First-principles data

Ca2Sr2Rb3CsAs4 (space group Fmm2) by optB88-vdW -> volume 38.1 Å³/atom
cubic spinel cadmium indium oxide by vdW-DF-cx -> volume 14.3 Å³/atom; vs measured: volume = 13.75 Å³/atom (diffraction)
Ag2RbCsS2 (space group P4mm) by PBEsol+D4 -> volume 24.8 Å³/atom
SnGeS2 (space group Cm) by DFT (PBEsol) -> volume 21.5 Å³/atom
GeS2 (space group P42/nmc) by rVV10 -> volume 22.7 Å³/atom; vs measured: GeS2 (I-42d): volume = 22.88 Å³/atom (diffraction)
B2 rhodium aluminide, +2% biaxial strain in the (111) plane by DFT (PBEsol) -> volume 13.5 Å³/atom
K4H3Br (space group Pmmm) by r2SCAN meta-GGA -> volume 27.3 Å³/atom
Mg4CsAs3 (space group P4/mmm) by MS0 -> volume 27.3 Å³/atom
BiGaMg2O6 (space group R3), -4.5% biaxial strain in the (10-10) plane by r2SCAN meta-GGA -> volume 10.3 Å³/atom
Pb5SSe2Te2 (space group I4mm) by rev-vdW-DF2 -> volume 31.0 Å³/atom
In5Mg3Ir4 (space group P-43m) by r2SCAN meta-GGA -> volume 20.7 Å³/atom
RhNiMg4 (space group Cmmm) by DFT (PBEsol) -> volume 16.7 Å³/atom